BaSe (space group Fm-3m), in the SrSe lattice by GGA-PBE (remark: without LO-TO splitting) → maximum zone-center phonon frequency (no LO-TO splitting) 139 cm⁻¹ [experiment: unstrained BaSe (Fm-3m): highest zone-centre phonon = 100 cm⁻¹ (infrared reflection TO mode)]
Ti3PtSi4 (space group Pm) by PET-OMat-S (machine-learned potential) (remark: without LO-TO splitting) → maximum zone-center phonon frequency (no LO-TO splitting) 438 cm⁻¹
La2Cl3I3 (space group Amm2) by PBE+D3(BJ) (remark: without LO-TO splitting) → maximum zone-center phonon frequency (no LO-TO splitting) 213 cm⁻¹
Hg2STe (space group P-4m2), in the Cd2STe lattice by GGA-PBEsol (remark: without LO-TO splitting) → maximum zone-center phonon frequency (no LO-TO splitting) 226 cm⁻¹
Cd2TeSe (space group P-4m2) by GGA-PBE (remark: without LO-TO splitting) → maximum zone-center phonon frequency (no LO-TO splitting) 155 cm⁻¹
Hf2Ti3TaN6 (space group Cm) by SevenNet-0 (machine-learned potential) (remark: without LO-TO splitting) → maximum zone-center phonon frequency (no LO-TO splitting) 567 cm⁻¹
KGdCr2O6 (space group P4/mmm) by PET-OMat-S (machine-learned potential) (remark: without LO-TO splitting) → maximum zone-center phonon frequency (no LO-TO splitting) 603 cm⁻¹
rock-salt LaN, biaxially strained by +3% in the (001) plane by GGA-PBEsol (remark: without LO-TO splitting) → maximum zone-center phonon frequency (no LO-TO splitting) 96 cm⁻¹
InGa3Sb4 (space group Pm) by PET-MAD-S 1.6 (machine-learned potential) (remark: without LO-TO splitting) → maximum zone-center phonon frequency (no LO-TO splitting) 214 cm⁻¹
SnGeO3 (space group C2/c) by MACE-MPA-0 (machine-learned potential) (remark: without LO-TO splitting) → maximum zone-center phonon frequency (no LO-TO splitting) 823 cm⁻¹
Sn5Ge7 (space group C2) by MACE-MPA-0 (machine-learned potential) (remark: without LO-TO splitting) → maximum zone-center phonon frequency (no LO-TO splitting) 211 cm⁻¹
TaTi3Si3Ge (space group Pm) by PET-OMAD-S (machine-learned potential) (remark: without LO-TO splitting) → maximum zone-center phonon frequency (no LO-TO splitting) 394 cm⁻¹
LiAg2 (space group P-3m1) by GGA-PBE (remark: without LO-TO splitting) → maximum zone-center phonon frequency (no LO-TO splitting) 349 cm⁻¹
CdHgCl4 (space group C2/m) by PET-OMAD-S+D3(BJ) (machine-learned potential) (remark: without LO-TO splitting) → maximum zone-center phonon frequency (no LO-TO splitting) 230 cm⁻¹
rock-salt BaO (space group Fm-3m), at 2 GPa by revTPSS (remark: without LO-TO splitting) → maximum zone-center phonon frequency (no LO-TO splitting) 122 cm⁻¹ [experiment: BaO (Fm-3m) at ambient pressure: highest zone-centre phonon = 146 cm⁻¹ (infrared TO mode)]
TiPd2Zn (space group Fm-3m) by PET-OMAD-S (machine-learned potential) (remark: without LO-TO splitting) → maximum zone-center phonon frequency (no LO-TO splitting) 212 cm⁻¹